## In4Na4AsP3 (No. 1)
DFT (PBEsol) results
remark: doubtful
conduction-band effective mass: 0.12 m_e

## (001) RhV4 surface (No. 12), film 10.5 angstroms in thickness
DFT (PBEsol) results
E_surf: 3.13 J/m²

## Pd5CuIn2 (Pbam), neutral In vacancy, 32-atom cell
SG4 results
near-Fermi-level density of states (DOS, window half-width ≈ 0.4 eV): 0.598 states/eV per atom

## Mg4CaBa3P4H4 (No. 107)
DFT (PBEsol) results
ΔH_f: -0.81 eV per atom

## Al2Ga2B3P7 (No. 8), P_{B}^{×} (site 3 of 3), 42-atom cell, chemical potentials of the pure elements
PET-OMat-S (machine-learned potential) results
E_form: 0.93 eV

## ScNb2O6 (P21/c)
SevenNet-l3i5 (machine-learned potential) results
bulk modulus B: 186 GPa

## rhombohedral barium cerate
DFT (r2SCAN) results
lattice parameter a: 6.270 Å
unit-cell edge length c: 15.11 Å
D_calc: 6.304 g/cm³
average distance from each atom to its closest neighbor: 2.337 Å
closest atom–atom distance: 2.249 Å
measured: a = 6.262, c = 15.3 Å (diffraction); BaCeO3 (perovskite type, Pnma): density = 6.355 g/cm³ (X-ray cell volume)

## MnBaCO3F2 (No. 176), N_{O}, 1-in-18 replacement
DFT (PBEsol) results
total spin moment m_s of the cell: 29 Bohr magnetons
max. atomic spin moment m_s: 4.206 Bohr magnetons

## AlTi4C3 (No. 194)
DFT (LDA) results
near-Fermi-level density of states (DOS, window half-width ≈ 0.4 eV): 0.297 states/eV per atom

## AuBi (P63/mmc), (10-10) surface, 4.0 Å film
DFT (r2SCAN) results
near-Fermi-level density of states (DOS, window half-width ≈ 0.2 eV): 0.256 states/eV per atom

## Ga3AuHf3 (No. 12)
DFT (r2SCAN) results
lattice parameter a: 10.19 Å
lattice parameter b: 4.015 Å
unit-cell edge length c: 13.16 Å
D_calc: 12.27 g/cm³
average distance from each atom to its closest neighbor: 2.608 Å
interaxial angle β in the conventional cell: 108.7 degrees

## B2 TiRu (Pm-3m), Pb substituting for Ru, 1 in 16
hybrid DFT (HSE06) results
substitution energy: 4.20 eV